Computed values

## orthorhombic MgHf<sub>2</sub>O<sub>5</sub> (Cmcm, No. 63)
GGA-PBE results
remark: doubtful
electron effective mass m*: 0.48 m0

## PbAl2S4 (Cccm)
LDA results
electron effective mass m*: 0.49 m0

## trigonal InGaP<sub>2</sub> (P3m1, No. 156), (10-10) plane strained biaxially by -0.75%
GGA-PBE results
electron effective mass m*: 0.07 m0
experiment: InGaP2 (alloy, F-43m): electron mass = 0.092 m_e (film, optically detected cyclotron resonance)

## YScAl2N4 (Pmm2)
LAK results
electron effective mass m*: 0.40 m0

## hexagonal Hf<sub>2</sub>N<sub>2</sub>S (P6<sub>3</sub>/mmc, No. 194)
RPBE results
electron effective mass m*: 0.44 m0

## rhombohedral GeSb<sub>2</sub>S<sub>4</sub> (R3m, No. 160), +0.5% strain applied along the [0001] axis
LAK results
electron effective mass m*: 0.28 m0

## Mn2STe (Cm), on the lattice of Cd2STe
GGA-PBE results
remark: doubtful
electron effective mass m*: 2.58 m0

## Cd2Zn3S3Se2 (R3m)
r²SCAN results
electron effective mass m*: 0.15 m0

## Mg2ZrSnO6 (Fm-3m)
rSCAN results
electron effective mass m*: 0.31 m0

## SnSiO4 (F-43m)
PBEsol+U results
electron effective mass m*: 0.49 m0

## orthorhombic GeSi<sub>3</sub>O<sub>8</sub> (Fmm2, No. 42), at p = 6 GPa
r²SCAN results
electron effective mass m*: 0.64 m0

## trigonal InGa<sub>3</sub>S<sub>4</sub> (P3m1, No. 156), (0001) plane strained biaxially by +2%, remaining dimensions unchanged
r2SCAN+D3(BJ) results
electron effective mass m*: 0.21 m0

## tetragonal CuGaI<sub>4</sub> (I-4, No. 82)
GGA-PBEsol results
remark: doubtful
electron effective mass m*: 0.80 m0

## trigonal SnSi<sub>3</sub>O<sub>8</sub> (P3m1, No. 156)
GGA-PBEsol results
electron effective mass m*: 0.77 m0

## MgGeO3 (R32)
GGA-PBE results
electron effective mass m*: 0.29 m0

## wurtzite CdTe (P63mc), -1% biaxial strain in the (0001) plane
LDA results
electron effective mass m*: 0.06 m0
experiment: unstrained CdTe (zincblende, F-43m): electron mass = 0.11 m_e (300 K)